Computed values

When V$_2$Sb (I4/mmm) is calculated with r2SCAN, the slope of ln(magnetic moment) vs. ln(volume) is 1.67 and the inverse volume compressibility is 88.2 GPa. We ran r2SCAN on Ta$_2$FePd (P4/mmm) and found that its slope of ln(magnetic moment) vs. ln(volume) is 2.47 and its inverse volume compressibility is 208 GPa. When LaCrMnC$_2$ (I$\bar{4}$m2) is calculated with r2SCAN, the slope of ln(magnetic moment) vs. ln(volume) is 1.90 and the inverse volume compressibility is 131 GPa. We ran r2SCAN on EuAuCd (Pnma) and found that its slope of ln(magnetic moment) vs. ln(volume) is 0.03 and its inverse volume compressibility is 58.1 GPa. We ran r2SCAN on Cr$_3$NiAs$_4$ (P2/m) and found that its slope of ln(magnetic moment) vs. ln(volume) is 0.91 and its inverse volume compressibility is 106 GPa. When Sr$_3$Fe$_2$PtO$_9$ (P$\bar{3}$m1) is calculated with r²SCAN+U, the slope of ln(magnetic moment) vs. ln(volume) is 0.46 and the inverse volume compressibility is 157 GPa. When Ni$_2$PtAl (P4/mmm) is calculated with r2SCAN, the slope of ln(magnetic moment) vs. ln(volume) is 1.06 and the inverse volume compressibility is 214 GPa. When AgCuO$_2$ (Pmmm) is calculated with r2SCAN, the slope of ln(magnetic moment) vs. ln(volume) is -7.90 and the inverse volume compressibility is 109 GPa. In experiments on AgCuO2 (C2/m), the bulk modulus is 118.2 GPa (high-pressure X-ray powder diffraction to 36 GPa).